Crystal, Space group, Case, Theory, Remark, Result, measured
Pb3Sn2S5, "R-3m, rhombohedral", -, MACE-MPA-0 (machine-learned potential), -, ΔEf -0.49 eV/atom, -
ZrSeTe, "C2/m, monoclinic", +0.8% uniaxial strain along [100], rVV10, without LO-TO splitting, highest Γ-point phonon frequency 222 cm⁻¹, -
silicon carbide, "Amm2, orthorhombic", -, GFN1-xTB (tight binding), without LO-TO splitting, highest Γ-point phonon frequency 732 cm⁻¹, "SiC (3C (zinc blende), F-43m): highest zone-centre phonon 797.5 cm⁻¹ (292 K, FTIR reflectance)"
Li2HgSiSe4, "I-42m, tetragonal", -, PET-OMAD-S+D3(BJ) (machine-learned potential), -, bulk modulus B0 43 GPa, -
InBN2, "I-42d, tetragonal", -, evGW0@r2SCAN, -, computed band gap 3.04 eV, -
MgZnPb2As4, "I-4, tetragonal", -1.2% uniaxial strain along [100], r2SCAN meta-GGA, without LO-TO splitting, highest Γ-point phonon frequency 304 cm⁻¹, -
Sn2GeSi, "P3m1, trigonal", +1.5% biaxial strain in the (11-20) plane, r2SCAN meta-GGA, -, density of states within about 0.2 eV of the Fermi energy 0.211 states/eV per atom; ⟨vF⟩ 4.580 10⁵ m/s; strain energy Es 4.072 meV per atom; average in-plane stress (tensile positive) 1.653 GPa, -
LaRh2NiB, "P4/mmm, tetragonal", -, r2SCAN-L, -, density of states within about 0.4 eV of the Fermi energy 0.252 states/eV per atom, -